Experiment gives Fe (Im-3m) a saturation moment per atom of 2.22 μB (magnetization).
Task: estimate the PBEsol result for bcc elemental iron (space group Im-3m, no. 229).
Answer: net magnetization 2.1 Bohr magnetons per atom

Task: estimate the LDA result for Sr2TiRuO6 (space group I4/m).
Answer: net magnetization 0.2 Bohr magnetons per atom

Q: What does rSCAN give for CrTiNbN3 (space group P-3m1, no. 164) (+2.4% [0001] uniaxial strain)?
A: The net magnetization is 0.4 Bohr magnetons per atom.

Task: estimate the PBEsol result for MnZn3 (space group P63/mmc, no. 194).
Answer: net magnetization 0.7 Bohr magnetons per atom